DFT results

MnFeLa2O6 (Fm-3m, No. 225) / AM05 / electronic DOS in a window of about ±0.2 eV centered on the Fermi energy: 0.414 states/eV per atom / degree of spin polarisation around E_F: -56.97 % / maximum atom-resolved spin moment: 2.830 μB
AlTi (P-6m2, No. 187), -1.6% (11-20) biaxial strain / GGA-PBE / lattice parameter along the a axis: 2.864 Å / unit-cell edge length c: 4.571 Å / volumetric mass density: 3.753 g/cm³ / mean distance to the closest neighbouring atom: 2.821 Å / shortest center-to-vertex distance in the Ti coordination polyhedron: 2.821 Å / maximum first-shell Ti–neighbour separation r_max: 2.952 Å [lab value: unstrained AlTi (γ, P4/mmm): density = 3.83 g/cm³]
Heusler Ni2MnGe (Fm-3m, No. 225), under 5 GPa pressure / GGA-PBE / V/N: 12 Å3/atom
In2SeS (P-6m2) / PBE+D3(BJ) / enthalpy of formation: -0.5 eV per atom
4H-SiC, -3% (0001) biaxial strain / PET-OMat-S (machine-learned potential) / V/N: 10 Å3/atom [lab value: unstrained SiC (R3m): volume = 10.33 Å³/atom (diffraction)]
WMo3S5Se3 (Pm), +1% uniaxial strain along [010] / PET-OMat-S+D3(BJ) (machine-learned potential) / elastic strain energy: 1.059 meV/atom / σ_uniaxial (tensile > 0): 1.795 GPa
Ti2PbSrO6 (P4/mmm, No. 123) / r2SCAN meta-GGA (remark: doubtful) / electron effective mass m*: 0.67 m0
Nb2TaC3 (Immm, No. 71), +1.5% (001) biaxial strain / GGA-PBE / lattice parameter along the a axis: 3.218 Å / b: 4.542 Å / unit-cell edge length c: 9.436 Å / volumetric mass density: 9.698 g/cm³ / mean distance to the closest neighbouring atom: 2.246 Å / shortest center-to-vertex distance in the Ta coordination polyhedron: 2.236 Å